Within rigid-ion Morse (force field), θ-Al2O3 in C2/m (-2% uniaxial strain along [001]) is found to have a cell volume per atom of 8.9 Å³/atom. In experiments on unstrained Al2O3 (C2/m), the volume is 9.37 Å³/atom (diffraction). Within PBE+U, Eu5Nb4O15 in P-3m1 is found to have a cell volume per atom of 13.8 Å³/atom. AgAsSe2 in No. 123 was studied in PET-OMat-S (machine-learned potential), where its cell volume per atom equals 21.4 Å³/atom. Measurements on AgAsSe2 (R-3m) find a volume of 22.54 Å³/atom (diffraction). Within PBE+D3(BJ), AlGa2InSe6 in No. 146 is found to have a cell volume per atom of 22.4 Å³/atom. Within PET-OMat-S (machine-learned potential), ZnPbCs2Br6 in No. 25 (at p = 1 GPa) is found to have a cell volume per atom of 36.7 Å³/atom. Within PBE, Li2O (lithia) in No. 224 is found to have a cell volume per atom of 12.1 Å³/atom. In experiments on Li2O (Fm-3m), the volume is 8.19 Å³/atom (diffraction). SeS2 (selenium disulfide) in No. 5 (C2 atomic arrangement with 67% mixed pairs) was studied in LDA, where its cell volume per atom equals 21.4 Å³/atom. IrLaGe in No. 109 (uniaxially strained by +0.8% along [001]) was studied in r2SCAN, where its cell volume per atom equals 22.7 Å³/atom. Within PET-OMat-S (machine-learned potential), Li12TeMoN8 in P-4m2 is found to have a cell volume per atom of 10.1 Å³/atom. LaSrRbTeO6 in No. 216 (-0.8% isotropic strain within the (111) plane) was studied in PBE (remark: doubtful: the cells may differ in a second way, such as a distortion that only some of them made, so their differences needn't come from the stated change), where its cell volume per atom equals 16.3 Å³/atom. Within PBEsol, TiAl2SrO6 in No. 121 is found to have a cell volume per atom of 9.9 Å³/atom. GaCu2ScO4 in No. 164 (-3% isotropic strain within the (0001) plane) was studied in MACE-MPA-0 (machine-learned potential), where its cell volume per atom equals 11.9 Å³/atom. GeSi2N4 in No. 6 (+1.5% isotropic strain within the (100) plane) was studied in PBE, where its cell volume per atom equals 11.5 Å³/atom. TaTiC2 in No. 166 (+0.5% isotropic strain within the (0001) plane) was studied in PBEsol, where its cell volume per atom equals 10.5 Å³/atom. SnSi3 in No. 115 (uniaxially strained by +1.5% along [110]) was studied in GFN1-xTB (tight binding), where its cell volume per atom equals 24.2 Å³/atom. Within PBE, In3PAsSb in No. 156 is found to have a cell volume per atom of 30.5 Å³/atom. CoNiSi4 in R-3m (-0.5% biaxial strain in the (10-10) plane) was studied in GFN1-xTB (tight binding), where its cell volume per atom equals 14.1 Å³/atom. NaHS in P21/m was studied in PBEsol, where its cell volume per atom equals 16.4 Å³/atom. InGaAlP3 in P3m1 was studied in GFN1-xTB (tight binding), where its cell volume per atom equals 23.2 Å³/atom. Within PET-MAD-S 1.6 (machine-learned potential), Al2Nb3Mo3C4 in No. 164 (uniaxially strained by -1% along [11-20]) is found to have a cell volume per atom of 12.9 Å³/atom. VTaTi2ZrN5 in No. 44 was studied in SevenNet-0 (machine-learned potential), where its cell volume per atom equals 10.3 Å³/atom. Ge4N4OS in No. 8 (-2% isotropic strain within the (001) plane) was studied in LDA, where its cell volume per atom equals 13.7 Å³/atom. Within MACE-MPA-0 (machine-learned potential), Fe17Th2 in No. 166 is found to have a cell volume per atom of 13.9 Å³/atom. As measured, it has a volume of 13.95 Å³/atom (diffraction). Within PET-MAD-S 1.6 (machine-learned potential), KMgSb in P4/nmm (-4.5% biaxial strain in the (001) plane) is found to have a cell volume per atom of 29.9 Å³/atom. In experiments on unstrained KMgSb (P4/nmm), the volume is 31.65 Å³/atom (diffraction).